Crystal, Symmetry, System, Method, Remark, Result, measured
C15 Cr2Zr, Fd-3m, -, r²SCAN+D4, -, heat of formation 0.13 eV/atom, -
CsGeB3O7, Pna2_1, -, r²SCANh, -, theoretical smallest direct gap 6.51 eV, band gap 5.76 eV
"Mn3O4 (manganese(II,III) oxide)", I4_1/amd, -, revPBE+D3, D3 may have made this false; without LO-TO splitting, ω_max(Γ) 595 1/cm, "highest zone-centre phonon 660 cm⁻¹ (tetragonal spinel, single crystal, 300 K, Raman scattering)"
empressite (AgTe), -, -, RPBE, it relaxed far from the starting structure, cell length a 20.712 Å; unit-cell edge length b 9.026 Å; c-axis lattice parameter 4.991 Å, "a = 20.1, b = 8.882, c = 4.614 Å (diffraction, on the paper's own axes)"
cubic Laves phase Pt2Tm, -, -, r²SCAN+D3, -, heat of formation -1.20 eV/atom, -
tarapacaite (potassium chromate), -, -, DFT (PBE), -, cell length a 7.767 Å; unit-cell edge length b 6.064 Å; c-axis lattice parameter 10.562 Å, "a = 5.92 Å (oP28, on the paper's own axes)"
zinc-blende copper(I) chloride, -, -, B3LYP, -, theoretical smallest direct gap 2.57 eV, band gap 3.3 eV
Ca2Fe2O5 (dicalcium ferrite), Pnma, -, PBE+D3, -, bulk modulus K 125 GPa, -
L12 Pt3Er, -, -, HSEsol, -, cell length a 4.022 Å, a = 4.052 Å (X-ray powder diffraction)
MnP-type nickel monosilicide, Pnma, -, revTPSS, -, bulk modulus K 191 GPa, "bulk modulus 165 GPa (powder, 300 K, synchrotron X-ray diffraction in a diamond anvil cell)"
Cs2TeI6, Fm-3m, -, DFT (PBEsol), -, V/N 43.4 Å^3/atom, -
Be3Al2Si6O18 beryl, -, -, BLYP, -, heat of formation -2.95 eV/atom, "formation enthalpy -9007 kJ/mol, or -3.2188 eV/atom (beryl, 298 K)"
intermetallic CeSn3, Pm-3m, -, vdW-DF3-opt2, -, elastic constant C33 93.1 GPa; elastic constant C44 45.6 GPa; elastic constant C66 45.6 GPa, -
cubic double perovskite barium magnesium tungstate, -, -, DFT-LDA, -, high-frequency relative permittivity 4.64, -
matlockite-type SrClF, P4/nmm, -, optB88-vdW, -, bulk modulus K 55 GPa, bulk modulus 61 GPa
AlB2-type magnesium diboride, -, -, DFT (PBEsol), without LO-TO splitting, ω_max(Γ) 692 1/cm, -
osbornite (titanium nitride), -, -, DFT-LDA, -, V/N 9.1 Å^3/atom, volume 9.49 Å³/atom (diffraction)
beta-FeB, Pnma, -, vdW-DF-cx, -, bulk modulus K 304 GPa, "bulk modulus 248 GPa (powder, X-ray diffraction in a diamond anvil cell to 24 GPa)"
potassium gallium tin selenide (KGaSnSe4), I222, -, vdW-DF2, -, V/N 34.4 Å^3/atom, -
M'-type yttrium tantalate, -, -, revPBE, -, cell length a 5.161 Å; unit-cell edge length b 5.658 Å; c-axis lattice parameter 5.348 Å; lattice angle β 95.94 deg, "a = 5.11, c = 5.292 Å (XRD, on the paper's own axes)"
orthorhombic Sb2Se3, Pnma, -, DFT (PBE), -, heat of formation -0.26 eV/atom, "formation enthalpy -128.7 kJ/mol (298.15 K, weighted average of two determinations, calorimetry)"
CsH2PO4 (cesium dihydrogen phosphate), P2_1/m, -, LAK, -, elastic constant C33 44.7 GPa; elastic constant C44 8.6 GPa; elastic constant C66 9.7 GPa, -
Be2BO4H, Pbca, -, PBE+D3, -, static dielectric constant 4.9, -
Gd2Ba3P4S16, Pbcn, -, vdW-DF2, -, theoretical smallest direct gap 1.08 eV, -
cryolite (sodium hexafluoroaluminate), -, -, DFT (PBE), -, theoretical VBM–CBM gap 6.67 eV, -
intermetallic Rh2TiSn, I4/mmm, -, DFT-LDA, -, V/N 14.9 Å^3/atom, -
delafossite CuFeO2, R-3m, -, r²SCAN+U, -, cell length a 3.040 Å; c-axis lattice parameter 17.134 Å, "a = 3.04, c = 17.12 Å (F5_1 type)"
SbAs (antimony arsenide), R3m, -, r²SCAN-L, -, V/N 27.9 Å^3/atom, SbAs (R-3m): volume 25.35 Å³/atom (diffraction)
perovskite potassium copper fluoride, I4/mcm, -, HSE06+D3, the highest polar mode's, ν_TO(Γ) 501 1/cm, -
Cd4As2I3, Pa-3, on the r2SCAN+rVV10 structure, LAK, -, theoretical VBM–CBM gap 2.08 eV, -
defect chalcopyrite In2HgTe4, I-4, -, HSE06+D3, -, theoretical VBM–CBM gap 1.37 eV, "band gap 0.86 eV (defect chalcopyrite, 298 K, structure assignment uncertain)"
cobalt chromite spinel, -, -, PBE+U, -, high-frequency relative permittivity 5.73, -